compound	space group	system	theory	remark	result	measured
(010) ScCu3In2O6 surface	C2/m, no. 12	film 9.8 angstroms in thickness	r²SCAN+rVV10	-	ionization potential 4.37 eV	-
(10-10) Cs2ZrF6 surface	P-3m1, no. 164	film 16.1 angstroms in thickness	LDA	-	mean distance to the nearest neighbour 2.198 Å; distance between the film's outermost nuclei 14.02 Å; shortest distance between two atoms 1.965 Å	-
AlSb	I-4m2, no. 119	ε_biaxial = -1.5%, strain plane (001)	LDA	-	lattice constant a 4.269 Å	-
TiSnO4	I4_1/a, no. 88	-	WC	-	calculated band gap 1.88 eV	-
CoSi2	-	thin (111)-oriented layer, ca. 12 Å thick, outermost silicon exchanged for tantalum	PBE	-	work function 3.54 eV	-
(100) MnFeGe2 surface	P2_1, no. 4	film 4.6 angstroms in thickness	PBE	doubtful: it includes the strain energy of another functional's geometry	surface energy 1.06 J/m2	-
(001) GaAl2 surface	I4/mmm, no. 139	film 11.7 angstroms in thickness	LDA	doubtful: it includes the strain energy of another functional's geometry	surface energy 1.17 J/m2	-
MnNiAl2	P4/mmm	(110) surface, 7.9 Å film	r2SCAN	-	work function 4.60 eV	-
(0001) W4Mo surface	R-3m, no. 166	film 13.6 angstroms in thickness	AM05	doubtful: it includes the strain energy of another functional's geometry	surface energy 4.10 J/m2	-
Sn2Si3Ge5	Cm, no. 8	point defect In_Sn (site 2 of 2), 1 out of 6	PBE	doubtful	substitution energy 0.27 eV	-
(11-20) InGaZnO4 surface	R3m, no. 160	film 8.2 angstroms in thickness	vdW-DF-cx	-	electron affinity 4.76 eV	-
PdNiGe	P4/nmm	-	r2SCAN	-	density of states within about 0.2 eV of the Fermi level 0.160 states/eV per atom	-
Co4IrPtNi2Si8	Cm, no. 8	-	GFN1-xTB (tight binding)	-	volume 13.6 Å³/atom	-
Ge3Sb2S3Te3	Cm	-	r2SCAN	-	electron effective mass 0.17 m_e	-
Cd3S2Se	P3m1, no. 156	point defect As_Se (site 2 of 2), with 25% arsenic	PBE	doubtful	net spin moment of the cell 0.211 μB; largest spin moment on one atom 0.192 μB	-
BaSrZrTiO6	F-43m	-	PBE+U	-	elastic Debye temperature 580.5 K	-
α-GeSe	Pnma	sheet, 4 layers	LDA	-	calculated band gap 0.78 eV	GeSe (Pnma): band gap 1.26 eV (nanostructure, 4 layers, diffuse reflectance)
ThCo2As2	P4/nmm, no. 129	-	LDA	-	density of states within about 0.2 eV of the Fermi level 0.474 states/eV per atom; spin polarisation near the Fermi level -4.24 %; largest spin moment on one atom 0.664 μB	-
AlBCO	P3m1, no. 156	-	HSE06	-	calculated band gap 2.36 eV	-
InTe	R3m, no. 160	nanosheet, 2 monolayers	HSE06@PBE	-	electron affinity 3.77 eV	-
γ-GaSe	-	point defect As_Se (site 1 of 2), doped at 1 in 14, biaxially strained by -1% in the (0001) plane	PBE+D3(BJ)	-	calculated widest gap near the Fermi level 0.749 eV; calculated gap between filled and empty levels 0.000 eV	undoped GaSe (R3m): band gap 2.01 eV (295 K, photoluminescence peak)
InBP2	P-4m2, no. 115	-	PBE	-	lattice constant a 3.593 Å; lattice constant c 5.600 Å	-
LiHS	Pmc2_1, no. 26	point defect Mn_Li, with 25% manganese	LDA	-	net spin moment of the cell 4 μB; largest spin moment on one atom 3.592 μB	-
MnAu2Al	Fm-3m	(110) surface, 9.0 Å film	LDA (VWN)	doubtful: it includes the strain energy of another functional's geometry	surface energy 1.43 J/m2	-